HSE06 gives MoVAgTeO<sub>8</sub> [P2<sub>1</sub>/c] a calculated electronic band gap of 3.1 eV. r2SCAN gives Ir<sub>3</sub>W<sub>3</sub>C<sub>2</sub> [P-6m2] a calculated electronic band gap of 0.0 eV. HSE06 predicts that Rb2TeO2F4 [I4/mmm] has a calculated electronic band gap of 5.3 eV. GW (G₀W₀@r2SCAN) gives spinel CdY<sub>2</sub>Se<sub>4</sub> [Fd-3m] (start: r²SCAN) a calculated electronic band gap of 2.0 eV. r2SCAN gives Sr2MgO2F2 [I4/mmm] a calculated electronic band gap of 2.8 eV. HSE06 predicts that Al<sub>2</sub>GeSiS<sub>6</sub> [Cc] has a calculated electronic band gap of 3.6 eV. HSE06 gives LiLa2YTa2O8F4 [C2/c] a calculated electronic band gap of 6.2 eV. r2SCAN predicts that Heusler AlAu<sub>2</sub>Sc has a calculated electronic band gap of 0.0 eV. In the lab, it shows a band gap of 0 eV (a metal, no gap). r2SCAN predicts that Ti<sub>4</sub>P<sub>3</sub> [I-43d] has a calculated electronic band gap of 0.0 eV. DD-r2SCANH predicts that orthorhombic MgSiN<sub>2</sub> has a calculated electronic band gap of 6.6 eV. In experiments on MgSiN2 (Pna21), the band gap is 5.6 eV (X-ray emission and absorption). HSE06+D3 gives Ge3Se5F2 [I-4] a calculated electronic band gap of 2.4 eV. r2SCAN predicts that Sr<sub>2</sub>OSe [Pmmn] has a calculated electronic band gap of 2.7 eV. HSE06 predicts that Pb4Sn11MoTe16 [I4/mmm] has a calculated electronic band gap of 0.0 eV. HSE06 predicts that AuB6N4 [P-3] has a calculated electronic band gap of 0.0 eV. r2SCAN gives Zr<sub>2</sub>Hf<sub>4</sub>K<sub>2</sub>C<sub>3</sub>O<sub>6</sub> [C2/m] a calculated electronic band gap of 0.0 eV. HSE06 gives GaHgLiS<sub>3</sub> [Cc] a calculated electronic band gap of 2.8 eV. r2SCAN+rVV10 predicts that MgSrCsF<sub>5</sub> [P4/nmm] has a calculated electronic band gap of 6.6 eV. r2SCAN predicts that ZrY<sub>2</sub>O<sub>5</sub> [Pnma] has a calculated electronic band gap of 4.2 eV. HSE06 gives NdRb<sub>3</sub>Sb<sub>2</sub>O<sub>6</sub> [P-3m1] (remark: 4f levels left out) a calculated electronic band gap of 3.9 eV. HSE06 predicts that NiPt2P6 [Pbca] has a calculated electronic band gap of 0.4 eV. optB88-vdW gives Ti<sub>6</sub>BiS<sub>13</sub>Cl [R3] a calculated electronic band gap of 0.8 eV. DD-r2SCANH with spin-orbit coupling predicts that CuSrN [Pnma] has a calculated electronic band gap of 1.1 eV. revTPSS predicts that Pd<sub>4</sub>SrNaSi<sub>4</sub> [P4/mmm] has a calculated electronic band gap of 0.0 eV. HSE06 predicts that NbAcO<sub>4</sub> [P2/c] has a calculated electronic band gap of 5.0 eV. r2SCAN+rVV10 predicts that SnZn<sub>3</sub>As<sub>2</sub>Te<sub>2</sub> [P-4m2] has a calculated electronic band gap of 0.8 eV. HSE06 gives SnCu<sub>4</sub>SiTe<sub>6</sub> [P1] a calculated electronic band gap of 0.5 eV. HSE06 gives Sn<sub>5</sub>In<sub>12</sub>Te<sub>12</sub> [I-43m] a calculated electronic band gap of 1.2 eV. HSE06 predicts that Ba7Hf8S23 [Pc] has a calculated electronic band gap of 0.0 eV. HSE06 gives SrCa2SnTe4 [Fmm2] a calculated electronic band gap of 1.4 eV. HSE06 gives MoW<sub>2</sub>Te<sub>6</sub> [Cm] a calculated electronic band gap of 1.4 eV. HSE06 gives Sn<sub>2</sub>KRbO<sub>3</sub> [R-3m] a calculated electronic band gap of 1.7 eV. DD-RSH-CAM with spin-orbit coupling predicts that chalcopyrite Ga<sub>2</sub>AsP has a calculated electronic band gap of 2.1 eV. When Ga2AsP (alloy, F-43m) is measured, the band gap is 2.0 eV (300 K).